Al2B3Ga2Sb7 [R3m] was studied in HSE06, where its calculated smallest direct gap equals 0.223 eV. FeAl [Pm-3m] (+1.5% shear strain between [001] and [110]) was studied in MN15-L, where its density of states within about 0.2 eV of the Fermi level equals 1.217 states/eV per atom, its mean Fermi velocity equals 3.149 10⁵ m/s, its spin polarisation near the Fermi level equals -79.40 % and its largest spin moment on one atom equals 2.418 μB. Experimentally, unstrained FeAl (Pm-3m) has an ordered moment of 0 μB (for Fe). Within PBEsol, AuGa [P21/m] is found to have a calculated band gap of 0.0 eV. Measurements on AuGa (B31) find a band gap of 0 eV (a metal, no gap). MgZn3SeTe3 [R3m] (on the lattice of MgCd3SeTe3) was studied in GW (G0W0 from r2SCAN), where its calculated band gap equals 2.0 eV. GeMn2Rh3 [P63/mmc] was studied in r2SCAN (remark: not the ground state), where its bulk modulus equals 169 GPa. Within r2SCAN+D3(BJ), Bi2Sb2SeTe5 [Cm] (+3% shear strain between [100] and [010]) is found to have an energy relative to the unstrained cell of 2.551 meV/atom and a shear stress of 0.832 GPa. Within optPBE-vdW, MnFe5Pd2 [I4/mmm] is found to have a net moment of 2.1 μB per atom. Within r2SCAN, CoPd5 [P-62m] (UUD spin structure) is found to have a net moment of 0.2 μB per atom. Within SevenNet-l3i5 (machine-learned potential), CuGeTm [P63mc] is found to have a volume of 18 Å³ per atom. Within PBEsol, TaVSi6C8 [Pm] is found to have a volume of 11 Å³ per atom. Ag6AlCo [P4/mmm] ((001)-plane biaxial strain: +0.75%) was studied in r2SCAN, where its density of states within about 0.4 eV of the Fermi level equals 0.327 states/eV per atom and its largest spin moment on one atom equals 1.990 μB. Within PBEsol+SOC, MoP2 [Pa-3] is found to have a density of states within about 0.4 eV of the Fermi level of 0.888 states/eV per atom, a largest spin moment on one atom of 1.774 μB and a largest orbital moment on one atom, in size of 0.044 μB. AgK5O2Pd [P4/mmm] was studied in GAM, where its elastic constant C33 equals 52.83 GPa, its elastic constant C44 equals 7.70 GPa, its Poisson's ratio (Hill average) equals 0.260, its longitudinal speed of sound in a polycrystal equals 3.610 km/s, its transverse speed of sound in a polycrystal equals 2.055 km/s and its elastic Debye temperature equals 216.1 K. MoSi3Ti4 [Cmmm] was studied in rMS-RPBEl (remark: doubtful: it includes the strain energy of another functional's geometry), where its energy of formation equals -0.5 eV per atom. Within GAM, In2Se8Zn5 [I-4m2] is found to have a hole mass (harmonic mean over directions) of 0.353 m_e. Within TPSS, Hf3Zr3CoBi2 [P-62m] (+1% biaxial strain in the (0001) plane) is found to have a density of states within about 0.2 eV of the Fermi level of 0.719 states/eV per atom.